Computed values

Calculations on the (100) surface of TiVO4 (Pmn21) (7.4 Å film) with DFT (PBEsol) yield a specific surface energy of 0.4 J/m^2.
Calculations on a neutral Ba vacancy (V<sub>Ba</sub>) in Ba<sub>2</sub>ZrSnO<sub>6</sub> (P4/mmm, no. 123) (30-atom simulation cell) with DFT (PBEsol) yield a mean outward relaxation of the nearest neighbours around the defect of 0.102 Å and a max. displacement of host atoms of 0.140 Å.
With DFT (PBEsol), we obtain for Ga<sub>5</sub>N<sub>2</sub>Sb<sub>2</sub>As (C2, no. 5) a theoretical density of 6.061 g/cc, an average nearest-neighbor distance ⟨d<sub>NN</sub>⟩ of 2.160 Å, an a of 11.80 Å, a length of lattice vector b of 5.330 Å, a lattice parameter c of 8.411 Å and a conventional unit cell angle β of 134.0 degrees.
Calculations on IrPd (P4/mmm, no. 123) with DFT (PBEsol) yield a D(E) averaged from about 0.4 eV below to about 0.4 eV above E<sub>F</sub> of 1.290 states/eV per atom, an orientationally averaged unscreened plasma frequency of 7.742 eV, an in-plane Drude plasma frequency of 7.789 eV, a c-axis Drude plasma frequency of 7.648 eV, a (ρλ)_avg over directions of 4.847 10⁻¹⁶ Ω m² and an ab-plane ρ × λ of 4.927 10⁻¹⁶ Ω m².
Calculations on a 2D form of Hf<sub>3</sub>ZrSSe<sub>7</sub> (Cm, no. 8) (2-layer) with PBE+D3(BJ) yield a cleavage energy of 0.5 J/m^2.
Calculations on GaAl<sub>5</sub>N<sub>5</sub>P (P3m1, no. 156) with DFT-LDA yield an a of 3.185 Å and a lattice parameter c of 15.78 Å.
With PBE+D3, we obtain for GaLu<sub>3</sub>O<sub>6</sub> (R3, no. 146) a formation energy per atom of -3.1 eV atom⁻¹.
With RPBE, we obtain for the (001) surface of C54 TiSi2 (Fddd) (10.7 Å film) a D(E) averaged from about 0.2 eV below to about 0.2 eV above E<sub>F</sub> of 0.584 states/eV per atom.
Calculations on the (010) surface of PtCuAl (Ima2) (9.8 Å film) with DFT (PBE) yield a specific surface energy of 1.3 J/m^2.
With PET-OMAD-S (machine-learned potential), we obtain for a neutral S interstitial (S<sub>i</sub>) in K<sub>2</sub>Sb<sub>2</sub>HfS<sub>6</sub> (P-3, no. 147) (33 atoms per supercell, pure elements as reference) a formation energy of 0.8 eV.
With DFT (PBE), we obtain for a neutral O interstitial in Hg2SSe (P3m1) (36-atom cell, from the pure elements) a formation energy of -0.2 eV.
With DFT (PBE), we obtain for Al at the Ga position (Al<sub>Ga</sub>) in Sr<sub>2</sub>In<sub>2</sub>GaPb (P3m1, no. 156) (sublattice concentration 1/4) a D(E) averaged from about 0.4 eV below to about 0.4 eV above E<sub>F</sub> of 0.461 states/eV per atom.
With DFT-LDA, we obtain for a neutral Hf vacancy (site 1 of 2) in HfTiSi2 (Pmc21) (32-atom cell) a D(E) averaged from about 0.4 eV below to about 0.4 eV above E<sub>F</sub> of 0.424 states/eV per atom.
With rev-vdW-DF2, we obtain for S substituting for Te (site 2 of 3) in WMoSeTe3 (P-3m1) (1 in 18) an a of 3.461 Å, a lattice parameter c of 27.63 Å, an average distance from the dopant site to its 3 nearest neighbors of 2.415 Å and a relative change in mean atomic volume of -1.027 %.
With DFT (PBEsol), we obtain for the (11-20) surface of SnSi<sub>2</sub> (P3m1, no. 156) (H-terminated 8.2 Å slab) a surface formation energy with respect to the bulk and H<sub>2</sub> molecules of 0.164 J/m^2.
With PBE+D3(BJ), we obtain for Si at the Al position (Si<sub>Al</sub>) in CuPt-ordered In<sub>0.5</sub>Al<sub>0.5</sub>P (R3m, no. 160) (sublattice concentration 1/7) (remark: doubtful) a net magnetic moment of the simulation cell (spin only) of 0.476 Bohr magnetons and a maximum site-projected spin moment of 0.032 Bohr magnetons.
With HSEsol, we obtain for a sheet of HfZrSeS2O3 (remark: doubtful) a valence band maximum below the vacuum level of 6.0 eV.
With PET-OMat-S+D3(BJ) (machine-learned potential), we obtain for As at the Se position (As<sub>Se</sub>) in ordered GaSe<sub>0.25</sub>S<sub>0.75</sub> (P3m1, no. 156) (-2.4% biaxial strain in the (0001) plane, 1/4 doping) a substitutional energy of 1.6 eV.
Calculations on half-Heusler DyNiSb with MACE-MPA-0 (machine-learned potential) yield an atomic volume of 21 Å^3/atom. In the lab, it shows a volume of 20.92 Å³/atom (diffraction).
Calculations on Sn<sub>2</sub>GeGa<sub>5</sub> (P3m1, no. 156) with WC yield a D(E) averaged from about 0.4 eV below to about 0.4 eV above E<sub>F</sub> of 0.442 states/eV per atom.
Calculations on the neutral H interstitial (H<sub>i</sub>) in alpha-Hf (36-atom simulation cell) with DFT (PBE) yield a D(E) averaged from about 0.4 eV below to about 0.4 eV above E<sub>F</sub> of 0.909 states/eV per atom.
With HSE06@PBE, we obtain for the (001) surface of chlorargyrite (AgCl) (film thickness 10.9 Å) a valence band maximum below the vacuum level of 6.7 eV. As measured, AgCl (Fm-3m) has an ionisation energy of 7.55 eV (UPS).
With r2SCAN meta-GGA, we obtain for the (010) surface of orthorhombic Ag<sub>2</sub>SO<sub>4</sub> (Fddd, no. 70) (film thickness 14.2 Å) a valence band maximum below the vacuum level of 6.3 eV.
With DFT (PBE), we obtain for Bi<sub>2</sub>TaSbO<sub>8</sub> (Immm, no. 71) (remark: doubtful) an average electronic part of the relative permittivity of 7.241 and an orientationally averaged refractive index in the long-wavelength limit of 2.691.